Task: estimate the DFT (PBEsol) result for the (001) surface of TiO2 (Pnma) (18.0 Å film).
Answer: IP 6.65 eV
In the lab, TiO2 (P42/mnm) shows an ionisation energy of 7.36 eV (single crystal, (001) face, photoelectron spectroscopy).

Task: estimate the DFT (PBE) result for an ordered InP0.5As0.5(11-20) slab (R3m) (8.6 Å thin film).
Answer: IP 5.07 eV

Task: estimate the DFT (PBE) result for the (001) surface of MnWO4 (P2/c) (10.0 Å film).
Answer: IP 5.22 eV

Q: What does DFT (PBE) give for a freestanding sheet of Zn3Si2GeCl18?
A: The IP is 7.60 eV.

Q: What does SCAN give for the (10-10) surface of NaLaTe2 (R-3m) (7.9 Å film)?
A: The IP is 5.47 eV.

Task: estimate the HSE06@PBE result for a monoclinic hafnium(IV) oxide(001) slab (10.5 Å thin film).
Answer: IP 8.43 eV

Task: estimate the DFT (PBEsol) result for the (11-20) surface of InGaS3 (R3c) (12.7 Å film).
Answer: IP 6.60 eV

Task: estimate the RPBE result for an InGa2As3(100) slab (I-4m2) (8.3 Å thin film).
Answer: IP 4.70 eV

Q: What does revPBE+D3(BJ) give for a HInO2(100) slab (Pmn21) (9.8 Å thin film)?
A: The IP is 6.37 eV.

Task: estimate the DFT (r2SCAN) result for the (100) surface of zirconium(IV) oxide (ZrO2) (P42/nmc) (10.8 Å thin film).
Answer: IP 6.06 eV

Q: What does hybrid DFT (HSE06) give for a freestanding sheet of platinum disulphide (PtS2) (P-3m1) (number of layers: 2)?
A: The IP is 6.08 eV.

Q: What does WC give for a sheet of Mo3Se2STe3 (remark: doubtful)?
A: The IP is 5.33 eV.

Task: estimate the DFT (PBEsol) result for an ordered Sc0.75In0.25N(11-20) slab (R-3m) (8.0 Å thin film).
Answer: IP 3.76 eV

Task: estimate the rSCAN result for a wurtzite aluminium arsenide(10-10) slab (14.0 Å thin film).
Answer: IP 5.63 eV
In the lab, AlAs (F-43m) shows an ionisation energy of 6 eV.

Task: estimate the DFT (PBEsol) result for an In3AsSb2(010) slab (Imm2) (6.8 Å thin film).
Answer: IP 4.77 eV

Q: What does DFT (PBEsol) give for the (100) surface of In2GaAs3 (Imm2) (4.3 Å film)?
A: The IP is 5.10 eV.